Calculated properties

ordered V<sub>3</sub>Ge<sub>0.5</sub>Si<sub>0.5</sub>(210) surface in Pm-3, No. 200; r2SCAN meta-GGA; work function φ: 4.24 eV
Na<sub>2</sub>ZnSiTe<sub>4</sub> in I-42m, No. 121; r2SCAN+rVV10; net magnetic moment μ: 0.00 μB per atom
Zr4AuIn3 in P4/mmm, (111) surface; r2SCAN+rVV10; work function φ: 3.88 eV
Y<sub>5</sub>N<sub>4</sub>(01-14) surface in P-3m1, No. 164; r2SCAN meta-GGA; work function φ: 2.32 eV
ScRh<sub>5</sub> in Cmmm, No. 65; r2SCAN+rVV10, from the optical spectrum; intraband plasma frequency: 5.00 eV
Sr<sub>3</sub>NpO<sub>6</sub> in R-3, No. 148, temperature: 300; r2SCAN meta-GGA (remark: without scattering by spins); lattice thermal conductivity along the most conductive direction at 300 K (BTE, r2SCAN): 6.39 W/m·K; isotope-pure κ<sub>ph</sub> at T = 300 K, averaged over directions (BTE, r2SCAN): 6.13 W/m·K; lattice thermal conductivity along the a axis at 300 K from the Boltzmann transport equation with r2SCAN: 6.39 W/m·K; lattice thermal conductivity along the b axis at 300 K (BTE, r2SCAN): 6.39 W/m·K; c-axis lattice thermal conductivity at 300 K from the Boltzmann transport equation with r2SCAN: 5.61 W/m·K
Rh<sub>3</sub>Se<sub>8</sub> in R-3, No. 148; isotropic Eliashberg theory in r2SCAN; isotropic Eliashberg T<sub>c</sub>: 0.0 K
La<sub>3</sub>O<sub>3</sub>Se in R-3, No. 148; r2SCAN+rVV10; formation energy: -3.31 eV/atom
TiV2C in Cmmm; r2SCAN meta-GGA; net magnetic moment μ: 0.00 μB per atom
HfFe6Ge6-type GdMn<sub>6</sub>Ge<sub>6</sub>(10-11) surface; r2SCAN meta-GGA; work function φ: 4.47 eV
FeZrSbO<sub>6</sub> in P2<sub>1</sub>/c, No. 14; HSE06 hybrid DFT; calculated band gap E<sub>g</sub>: 3.91 eV
face-centered cubic zinc, NM calculation; r2SCAN meta-GGA; calculated band gap E<sub>g</sub>: 0.00 eV; vs expt.: Zn (P63/mmc): band gap = 0 eV (a metal, no gap)
InSbSe in Pm, No. 6; r2SCAN+rVV10; ρ: 5.23 g/cm³; signed distance to the hull of all other phases (positive above): 29 meV per atom; cohesive energy E<sub>c</sub>: 3.12 eV/atom
MgSb2O6 in P42/mnm; r2SCAN meta-GGA; lattice thermal conductivity along the most conductive direction at 300 K (BTE, r2SCAN): 33.03 W/m·K; fraction of bulk lattice thermal conductivity retained at a grain size of 50 nm at 300 K (r2SCAN): 35.9 %
oP10-chromium tetraboride; r2SCAN meta-GGA; ρ: 4.34 g/cm³; signed distance to the hull of all other phases (positive above): -61 meV per atom; cohesive energy E<sub>c</sub>: 5.92 eV/atom; DOS at the Fermi level: 0.07 per eV per atom; vs expt.: density = 4.25 g/cm³ (theoretical density)
CaNiAs<sub>2</sub>O<sub>7</sub> in P2<sub>1</sub>/c, No. 14; r2SCAN+U; calculated band gap E<sub>g</sub>: 3.65 eV